DFT results

barium yttrium gallium telluride Ba$_{2}$YGaTe$_{5}$ [Cmc2$_{1}$]
functional: GGA-PBEsol
calculated E$_{g}$^dir: 0.34 eV
experiment: band gap = 1.08 eV (powder, diffuse reflectance)

barium nickel tungsten oxide Ba$_{2}$NiWO$_{6}$ [Fm-3m]
functional: HSE
unit-cell parameter a: 8.066 Å
experiment: a = 8.075 Å (polycrystal, powder X-ray diffraction)

α-NaVO$_{3}$ [C2/c]
functional: revPBE+D3
calculated E$_{g}$^dir: 3.24 eV
experiment: band gap = 3.1 eV (powder, 295 K, diffuse reflectance)

vacancy-ordered double perovskite Rb2SnBr6 [Fm-3m]
functional: BLYP
unit-cell parameter a: 11.350 Å
experiment: a = 10.6 Å (J1_1 (K2PtCl6 type), diffraction)